1. GaAl₃N₃As [No. 6], +0.8% strain applied along the [100] axis: r2SCAN atomic volume 13.2 A^3/atom
2. Na₂YSbTe₄ [No. 10]: PET-OMat-S (machine-learned potential) atomic volume 32.3 A^3/atom
3. HfAuNiZn [No. 216]: HSE06 atomic volume 15.9 A^3/atom
4. LaIrAs [No. 109], (100) in-plane biaxial strain of +1%: r2SCAN atomic volume 22.3 A^3/atom
5. SnO₂ (tin dioxide) [No. 72]: vdW-DF3-opt2 atomic volume 17.4 A^3/atom [experiment: SnO2 (P42/mnm): volume 11.92 Å³/atom (diffraction)]
6. LiRuCl6 [P-1]: PET-OMat-S (machine-learned potential) atomic volume 23.9 A^3/atom
7. CuGaC4N4 [P-43m], +1.5% uniaxial strain along [111]: PET-OMat-S (machine-learned potential) atomic volume 20.2 A^3/atom
8. WTaC₂ [No. 25]: r²SCAN-L atomic volume 11.1 A^3/atom